First-principles data

When BaSrScFeO6 (F-43m) is calculated with HSE06 (remark: not the ground state; without LO-TO splitting), the highest phonon wavenumber at q = 0 (without LO–TO splitting) is 746 cm^-1.
When In₄CuIrBa₂ (Amm2, orthorhombic) is calculated with PET-MAD-S 1.6 (machine-learned potential) (remark: without LO-TO splitting), the highest phonon wavenumber at q = 0 (without LO–TO splitting) is 155 cm^-1.
When Sc6Zr3SO2 (C2/m) is calculated with TASK, the DOS near EF (about ±0.4 eV) is 0.732 states/eV per atom.
When Si₂H₆Zn (P2₁/c, monoclinic) is calculated with r2SCAN+D3(BJ), the calculated density is 1.861 g cm⁻³, the average nearest-neighbor distance is 1.589 angstrom, the lattice constant a is 4.388 angstrom, the unit cell dimension b is 7.556 angstrom, the lattice constant c is 7.793 angstrom and the β (conventional cell) is 118.2 °.
We ran PBEsol on Sc5Tl3 (P4/mmm) and found that its ΔHf is -0.30 eV per atom.
When Ti2CrCN2 (Fmm2) (at 12 GPa) is calculated with PBEsol+DMFT, the maximum long-time d-shell magnetic moment in the paramagnetic phase is 2.205 μ_B and the maximum instantaneous local moment of a d shell is 2.664 μ_B.
We ran rVV10 on C20H8N2S4 (P21) (at 1.5 GPa) and found that its lattice constant a is 12.65 angstrom, its unit cell dimension b is 3.783 angstrom, its lattice constant c is 15.54 angstrom, its calculated density is 1.809 g cm⁻³, its average nearest-neighbor distance is 1.282 angstrom and its minimum distance from S to its nearest neighbors is 1.736 angstrom. As measured, C20H8N2S4 (P21) has a = 12.581 Å (single crystal, 298 K, single-crystal X-ray diffraction, on the paper's own axes).
We ran Stillinger-Weber (force field) on Zn₄HgCd₃Se₈ (R3m, rhombohedral) and found that its Hill-averaged shear modulus GH is 27.98 GPa, its Young's modulus (Voigt–Reuss–Hill average) is 72.64 GPa, its elastic stiffness constant C11 is 109.5 GPa, its elastic stiffness constant C12 is 43.87 GPa, its elastic stiffness constant C13 is 35.60 GPa and its elastic stiffness constant C33 is 93.48 GPa.
We ran vdW-DF-C09 on AuAlO2 (Pna21) and found that its electron effective mass m* is 0.97 m_0.
We ran r2SCAN on InCr (Fd-3m, cubic) (remark: doubtful) and found that its largest on-site spin moment is 3.982 μ_B.
We ran r2SCAN on NbRb₂Br₂I₄ (C2/m, monoclinic) (+1% uniaxial strain along [100]) and found that its d_max from Nb to its first coordination shell is 2.830 angstrom.
When WUB₄ (Cmmm, orthorhombic) (+3% biaxial strain in the (001) plane, other dimensions held) is calculated with BLYP (remark: doubtful), the net magnetic moment μ is 0.20 μB per atom.
When hexagonal La₂O₂S (P-3m1, trigonal) (-2% uniaxial strain along [1-100]) is calculated with PBEsol, the computed band gap is 2.91 eV.
When NbLuS₄ (C2/c, monoclinic) is calculated with WC (remark: doubtful: it includes the strain energy of another functional's geometry), the ΔHf is -1.48 eV per atom.
We ran HSE06 on In₂Ge₂O₇ (Fd-3m, cubic) (-1.5% biaxial strain in the (111) plane) and found that its computed smallest valence-to-conduction band gap at the same k-point is 3.336 eV, its strain energy per atom is 4.968 meV atom⁻¹ and its mean in-plane normal stress in the tension-positive convention is -4.933 GPa. As measured, unstrained In2Ge2O7 (C2/m) has a band gap of 4.43 eV.
We ran r2SCAN+D3(BJ) on Cd₂TeCl₂ (P-3m1, trigonal) and found that its calculated density is 5.386 g cm⁻³, its average nearest-neighbor distance is 2.762 angstrom, its lattice constant a is 4.092 angstrom, its lattice constant c is 8.999 angstrom and its Cd-site bond length averaged over the 7 nearest neighbours is 3.016 angstrom.
We ran LDA on Ga₂AlAg₃S₆ (P31m, trigonal) (P31m order with 33% unlike pairs) (remark: doubtful: it includes the strain energy of another functional's geometry) and found that its ΔHf is -0.57 eV per atom.
When TaPt2Se3Te3 (P3m1) is calculated with r2SCAN+D3(BJ), the calculated density is 9.072 g cm⁻³, the average nearest-neighbor distance is 2.616 angstrom, the lattice constant a is 3.792 angstrom, the lattice constant c is 17.50 angstrom and the Ta-site bond length averaged over the 6 nearest neighbours is 2.729 angstrom.
We ran PET-OMat-S (machine-learned potential) on RuCoCuAl (P4mm) and found that its Hill-averaged shear modulus GH is 64.78 GPa, its Young's modulus (Voigt–Reuss–Hill average) is 172.8 GPa, its elastic stiffness constant C11 is 192.4 GPa, its elastic stiffness constant C12 is 161.9 GPa, its elastic stiffness constant C13 is 157.7 GPa and its elastic stiffness constant C33 is 230.5 GPa.
We ran HSE06+D3 on C7H6ClNO2 (P-1) (at 3 GPa) and found that its computed smallest valence-to-conduction band gap at the same k-point is 4.472 eV.
When Al₂Fe₃Ge (P-3m1, trigonal) is calculated with PBEsol, the bulk modulus K is 204 GPa.
When OsRb₃S₄ (I4/mmm, tetragonal) is calculated with r2SCAN, the cell volume per atom is 29.8 A^3/atom.
We ran PBEsol on BiCo₂AsS₂ (P2₁, monoclinic) and found that its bulk modulus K is 136 GPa.
We ran SevenNet-l3i5 (machine-learned potential) on K2SF2Cl4 (I4/mmm) (remark: without LO-TO splitting) and found that its highest phonon wavenumber at q = 0 (without LO–TO splitting) is 484 cm^-1.
We ran r2SCAN on Cd3Ag2Zn (Cmmm) and found that its DOS near EF (about ±0.4 eV) is 0.239 states/eV per atom.
We ran HSE06 on Zn₃AuSr₄ (Pmm2, orthorhombic) (-1% biaxial strain in the (001) plane) and found that its computed band gap is 0.00 eV.
When GaAu₄Y (Cmmm, orthorhombic) (on the lattice of YCu4Ga) is calculated with HSE06, the DOS near EF (about ±0.2 eV) is 0.324 states/eV per atom.
When C₂H₆O₆ (P2₁/c, monoclinic) is calculated with r2SCAN+D3(BJ), the cell volume per atom is 8.0 A^3/atom. In experiments on it, the volume is 8.73 Å³/atom (100 K, diffraction).
When Zn3S2Se (P63mc) (at 2 GPa) is calculated with PBEsol, the median ħω of optical transitions is 5.909 eV.
When Mn₃B₄ (Immm, orthorhombic) is calculated with LDA, the computed band gap is 0.00 eV. When it is measured, the band gap is 0 eV (metallic, no gap).
When Ta₂Mg₂O₇ (C2/m, monoclinic) (-1.5% uniaxial strain along [100], other dimensions held) is calculated with r2SCAN, the directionally averaged hole effective mass (harmonic mean) is 1.550 m_0, the median ħω of optical transitions is 9.296 eV, the strain energy per atom is 2.706 meV atom⁻¹ and the σ_uniaxial (tensile > 0) is -3.978 GPa.
We ran PBEsol on Pd₃Ta (Pmmn, orthorhombic) and found that its cell volume per atom is 15.0 A^3/atom. In experiments on Pd3Ta (I4/mmm), the volume is 15.01 Å³/atom (diffraction).